{"formula": "MgNiP", "sg": "Pnma", "xc": "DFT (r2SCAN)", "atomic volume [Å^3/atom]": 13}
{"formula": "RbCaCl₂F", "sg": "P4/mmm", "xc": "DFT (r2SCAN)", "atomic volume [Å^3/atom]": 26}
{"formula": "LiMg₂InSe₄", "sg": "Pmn2₁", "xc": "r2SCAN+rVV10", "atomic volume [Å^3/atom]": 26}
{"formula": "Sr₄Hg₃O₇", "sg": "R3̄m", "xc": "DFT (r2SCAN)", "atomic volume [Å^3/atom]": 20}
{"formula": "Ba₂CoRuO₆", "sg": "P6₃mc", "xc": "DFT (r2SCAN)", "atomic volume [Å^3/atom]": 13}
{"formula": "Sb₂Te₃", "sg": "C2/m", "xc": "r2SCAN+D4", "atomic volume [Å^3/atom]": 34, "lab value": "Sb2Te3 (R-3m): volume 31.97 Å³/atom (302 K, diffraction)"}
{"formula": "KOH·3H2O", "sg": "Amm2", "xc": "r2SCAN+rVV10", "atomic volume [Å^3/atom]": 9}
{"formula": "CuAsO4", "sg": "C2/c", "xc": "DFT (r2SCAN)", "atomic volume [Å^3/atom]": 12}
{"formula": "La2MgMnO6", "sg": "R-3", "xc": "r2SCAN+U", "atomic volume [Å^3/atom]": 12}
{"formula": "SrAlSbTe4", "sg": "Ama2", "xc": "DFT (r2SCAN)", "atomic volume [Å^3/atom]": 37}
{"formula": "CaCu₂MgN₂", "sg": "P4̄m2", "xc": "DFT (r2SCAN)", "atomic volume [Å^3/atom]": 14}
{"formula": "CsC2N3", "sg": "Ima2", "xc": "DFT (r2SCAN)", "atomic volume [Å^3/atom]": 21}
{"formula": "UMgCoIr₅", "sg": "P4/mmm", "xc": "DFT-PBE", "atomic volume [Å^3/atom]": 15}
{"formula": "Lu4I5Cl7", "sg": "C2", "xc": "r2SCAN+rVV10", "atomic volume [Å^3/atom]": 44}
{"formula": "half-Heusler HfCoSb", "sg": "F-43m", "xc": "DFT-PBE", "atomic volume [Å^3/atom]": 19}
{"formula": "Be9Al2P8", "sg": "P-4", "xc": "DFT (r2SCAN)", "atomic volume [Å^3/atom]": 15}
{"formula": "CsSc(SeO₄)₂", "sg": "P3̄", "xc": "hybrid DFT (HSE06)", "atomic volume [Å^3/atom]": 18}
{"formula": "EuSi₃", "sg": "I4̄m2", "xc": "DFT (r2SCAN)", "atomic volume [Å^3/atom]": 20}
{"formula": "LiTlHfSe3", "sg": "Cmcm", "xc": "DFT (r2SCAN)", "atomic volume [Å^3/atom]": 24}
{"formula": "AgYTe₂", "sg": "P4̄2₁m", "xc": "DFT-PBE", "atomic volume [Å^3/atom]": 30}
{"formula": "NbNiSi", "sg": "Pnma", "xc": "DFT (r2SCAN)", "atomic volume [Å^3/atom]": 13}
{"formula": "Tl₃Al₂F₉·2H₂O", "sg": "C2", "xc": "DFT (r2SCAN)", "atomic volume [Å^3/atom]": 14}
{"formula": "LuRu₃B", "sg": "Pm3̄m", "xc": "DFT (r2SCAN)", "atomic volume [Å^3/atom]": 14}
{"formula": "alpha-KO₂", "sg": "I4/mmm", "xc": "DFT-PBE", "atomic volume [Å^3/atom]": 18, "lab value": "volume 18.16 Å³/atom (diffraction)"}
{"formula": "Li₂ZrCl₆", "sg": "P3̄1m", "xc": "DFT (r2SCAN)", "atomic volume [Å^3/atom]": 22}
{"formula": "VCo₃Si₆", "sg": "P4̄c2", "xc": "DFT (r2SCAN)", "atomic volume [Å^3/atom]": 12}
{"formula": "Mg₃Ge₂H₆Cl₈", "sg": "P3̄", "xc": "r2SCAN+rVV10", "atomic volume [Å^3/atom]": 21}
{"formula": "BaPbF4", "sg": "Pmn21", "case": "no spin", "xc": "PBE0", "atomic volume [Å^3/atom]": 17}
{"formula": "TlMnCl₃", "sg": "R3̄c", "xc": "r2SCAN+U", "atomic volume [Å^3/atom]": 25}
{"formula": "Rb₂PH₂", "sg": "Cm", "xc": "DFT (r2SCAN)", "atomic volume [Å^3/atom]": 27}
{"formula": "La2Ni12Zn2Al3", "sg": "R32", "xc": "DFT (r2SCAN)", "atomic volume [Å^3/atom]": 14}
{"formula": "NbRhSb", "sg": "Pnma", "xc": "DFT-PBE", "atomic volume [Å^3/atom]": 18}